First-principles data

LDA run on cubic In3Se4 (space group P-43m, no. 215), aluminum-for-indium substitution (AlIn), 16.7% Al finished: N(E) within ~0.4 eV of E_F = 0.293 states/eV per atom
HSE06 run on tetragonal Sc4Ru3Fe (space group I4/mmm, no. 139), (100) slab, 8.9 Å film finished: calculated band-gap energy = 0.00 eV
PET-OMat-S (machine-learned potential) run on monoclinic CuAg3Cd2I8 (space group C2, no. 5) finished: mean atomic volume = 38.8 Å^3/atom
HSE06 run on Ba2Pt6GaAs (space group R-3m), (11-20) surface, 10.0 Å film finished: N(E) within ~0.2 eV of E_F = 0.363 states/eV per atom
HSE06 run on tetragonal Sc4CSb2 (space group I4/mmm, no. 139), lead-for-antimony substitution (PbSb), 1 in 10 finished: substitution energy = 0.71 eV
r2SCAN+rVV10 run on orthorhombic SrCu2O3 (space group Cmmm, no. 65), nitrogen-for-oxygen substitution (NO) (3-fold site), 1 in 18 finished: substitution energy = 3.62 eV
BLYP run on rhombohedral RuNi2Cu (space group R3m, no. 160), (11-20) slab, 5.1 Å film (remark: doubtful: it includes the strain energy of another functional's geometry) finished: surface energy per unit area = 1.79 J/m²
r2SCAN run on monoclinic Fe3Al4 (space group C2/m, no. 12) finished: calculated band-gap energy = 0.00 eV
LDA run on ScPdNi4 (space group F-43m), neutral Ni-on-Pd antisite, 24-atom cell finished: N(E) within ~0.4 eV of E_F = 1.421 states/eV per atom
HSE06 run on rhombohedral MgPd6Ga8 (space group R-3, no. 148), (0001) slab, 10.3 Å film (remark: doubtful: it includes the strain energy of another functional's geometry) finished: surface energy per unit area = 1.23 J/m²
r2SCAN run on orthorhombic Sc4SbTe3 (space group Cmmm, no. 65), neutral scandium vacancy (VSc) (next to 1 Sb and 5 Te), 32-atom cell finished: N(E) within ~0.4 eV of E_F = 0.599 states/eV per atom
PET-OMat-S (machine-learned potential) run on Cu2ZnSiS4 (space group Pmn21), Te substituting for Zn, 1 in 4 finished: substitution energy = 3.28 eV
r2SCAN+D3(BJ) run on CdI2-type nickel dioxide, copper-for-nickel substitution (CuNi), 1 in 9 finished: calculated largest spacing between adjacent energy levels near the Fermi level = 0.232 eV, calculated E_gap (HOMO-LUMO) = 0.000 eV
MACE-MPA-0 (machine-learned potential) run on MgSn3O4, neutral tin vacancy (VSn) (site 1 of 2) in a sheet, 32-atom cell, from the pure elements finished: formation energy = 1.86 eV
LDA run on zinc-blende ZnS (space group F-43m, no. 216) finished: G_VRH = 35.22 GPa, Young's modulus (Voigt–Reuss–Hill average) = 92.80 GPa, elastic modulus C11 = 113.9 GPa, elastic modulus C12 = 70.06 GPa, elastic modulus C44 = 48.38 GPa, Poisson's ratio ν_H in the Hill approximation = 0.317; vs experiment: shear modulus = 31.5 GPa (295 K, Voigt-Reuss-Hill average of measured elastic constants), Young's modulus = 75 GPa (zincblende), C11 = 98.1 GPa (zinc blende), C12 = 65.34 GPa (cubic, single crystal, 298 K), C44 = 44.8 GPa (zincblende), Poisson's ratio = 0.29 (sphalerite, CVD material)
HSEsol+SOC run on HfNb6Mo2, (001) film, about 9 Å thick (on the ordered crystal's own axes), with Ta for the outermost Nb finished: N(E) within ~0.2 eV of E_F = 0.698 states/eV per atom
PBEsol run on BaCuBiSe3 (space group P21/m) finished: conduction-band effective mass = 0.26 m0
r2SCAN+SOC run on monoclinic Sc5SiS5 (space group C2/m, no. 12), hafnium-for-scandium substitution (HfSc) (site 1 of 3), 1 in 20 (remark: doubtful: it includes the strain energy of another functional's geometry) finished: substitution energy = 0.80 eV
PBEsol+DMFT run on full-Heusler LiRhGa2, neutral rhodium vacancy (VRh), 64-atom cell finished: maximum PM-phase persistent d-shell moment = 0.045 Bohr magnetons, largest unscreened (instantaneous) d-shell local moment = 1.137 Bohr magnetons
PBEsol run on rhombohedral YZr2Zn9 (space group R-3m, no. 166) finished: elastic modulus C33 = 178.8 GPa, elastic modulus C44 = 60.04 GPa, Poisson's ratio ν_H in the Hill approximation = 0.281, longitudinal wave velocity of the polycrystalline aggregate = 4.895 km/s, transverse wave speed c_T in a polycrystalline solid = 2.700 km/s, θ_D from elastic constants = 354.4 K
PET-OMAD-S (machine-learned potential) run on orthorhombic lutetium(III) telluride (Lu2Te3) (space group Fddd, no. 70), (001) slab, 12.6 Å film finished: surface energy per unit area = 0.29 J/m²
PBEsol run on trigonal La3Bi2Te (space group P-3m1, no. 164), neutral native tellurium interstitial (Te_i), 24-atom cell finished: N(E) within ~0.4 eV of E_F = 0.425 states/eV per atom
r2SCAN-L run on orthorhombic ordered Si0.5Ge0.5 (space group Pmmn, no. 59), bismuth-for-silicon substitution (BiSi), 1 in 16 (remark: doubtful: it includes the strain energy of another functional's geometry) finished: substitution energy = 1.52 eV
rev-vdW-DF2 run on L12 VRh3, gold-for-rhodium substitution (Au_Rh), 1 in 24 finished: N(E) within ~0.4 eV of E_F = 0.805 states/eV per atom
PBEsol run on triclinic CsHg (space group P-1, no. 2), aluminum-for-mercury substitution (AlHg) (7-fold site), 1 in 16 finished: substitution energy = 1.10 eV
r2SCAN+D3(BJ) run on BiSbSe4 (space group P-1) finished: Bi–neighbour distance averaged over the 5 closest atoms = 2.898 Å
vdW-DF3-opt1 run on hexagonal CsZnAs (space group P-6m2, no. 187), (11-20) slab, 6.3 Å film (remark: doubtful: it includes the strain energy of another functional's geometry) finished: surface energy per unit area = 0.44 J/m²
r2SCAN+rVV10 run on KSrBr3 (space group Cmcm), (110) surface, 12.6 Å film finished: IP = 6.66 eV
PBEsol run on CoNi2Cu2 (space group P-3m1) finished: magnetic moment per atom = 0.55 μ_B/atom
PBEsol run on trigonal Hf8Al4CN3 (space group P-3m1, no. 164), neutral hafnium vacancy (VHf) (site 4 of 4), 48-atom cell finished: N(E) within ~0.4 eV of E_F = 0.349 states/eV per atom
OFR2 run on orthorhombic Ta3Nb5Pb (space group Imm2, no. 44) (remark: doubtful: the cells may differ in a second way, such as a distortion that only some of them made, so their differences needn't come from the stated change) finished: N(E) within ~0.4 eV of E_F = 0.932 states/eV per atom
r2SCAN run on BeZnTe2 (space group Pmc21), neutral Zn-on-Te antisite (site 1 of 2), 32-atom cell finished: net spin magnetic moment per cell = 2 Bohr magnetons